First-principles data

CdCsO₄RbZn₂ (Cm, No. 8) by PBEsol => static relative permittivity 13.7
MgS₃SeZn₃ (Amm2, No. 38), -3% biaxial (001) strain at constant perpendicular cell length by r2SCAN => static relative permittivity 7.6
BaSiO3 (P212121) by PBEsol => static relative permittivity 12.5; vs measured: static permittivity 11.1 (polycrystal, 92.4% dense, Hakki-Coleman resonator)
Ca3Ga2As4 (C2/c) by r2SCAN (remark: doubtful) => static relative permittivity 20.4
N₂OScTa (Fmm2, No. 42) by PBEsol => static relative permittivity 28.0
CaZnOS (P63mc), -1.5% uniaxial strain along [11-20] by PBEsol => static relative permittivity 10.8
dolomite-type C₂MgO₆Sr, biaxially strained by -1% in the (0001) plane by PBEsol => static relative permittivity 9.1
Cl₆LuRb₃ (R3̄, No. 148) by PBEsol => static relative permittivity 6.1
CsYBiH (P3m1), on the lattice of CsInBiH by PBEsol => static relative permittivity 9.0
AlF₉Sc₂ (P3̄m1, No. 164), biaxially strained by -2.4% in the (0001) plane by r2SCAN => static relative permittivity 6.4
In₃N₅Sc₂ (Imm2, No. 44) by PBEsol (remark: doubtful) => static relative permittivity 12.8
MgAl2Se4 (Fd-3m) by PBEsol => static relative permittivity 11.7
SrHfO3 (Cmcm), +2% biaxial strain in the (001) plane, other dimensions held by PBEsol => static relative permittivity 57.8; vs measured: unstrained SrHfO3 (orthorhombic perovskite, Pnma): static permittivity 26.2 (300 K, parallel-plate capacitance)
Na₃SSe₃Ta (Cm, No. 8) by r2SCAN => static relative permittivity 6.0
BLuS₃ (C2/m, No. 12) by PBEsol => static relative permittivity 14.1
Ge₃In₂Na₂O₁₂Si (P1, No. 1) by r2SCAN => static relative permittivity 8.2
SSc₂Se₃Tl₂ (P3m1, No. 156) by r2SCAN => static relative permittivity 27.1
Cl₆Rb₂S (Fm3̄m, No. 225), [111] axis strained by +1%, remaining dimensions unchanged by PBEsol+D3(BJ) => static relative permittivity 8.1
Ag2ZnSiS2Se2 (C2) by PBEsol (remark: doubtful) => static relative permittivity 10.6
rock-salt strontium polonide by PBEsol => static relative permittivity 12.6
KLaO₆Ti₂ (C2/m, No. 12), [010] axis strained by +2%, remaining dimensions unchanged by PBEsol => static relative permittivity 18.8
molybdic anhydride (MoO₃) (P6₃, No. 173), biaxially strained by +2.4% in the (101̄0) plane by r2SCAN => static relative permittivity 13.6; vs measured: unstrained MoO3 (phase not stated): static permittivity 12 (77 K, at 10 kHz)
NaBrF2 (P63/mmc), at 12 GPa by r2SCAN (remark: doubtful) => static relative permittivity 4.7
Cd₂STe₃Zn₂ (Pmm2, No. 25) by PBEsol (remark: doubtful) => static relative permittivity 11.9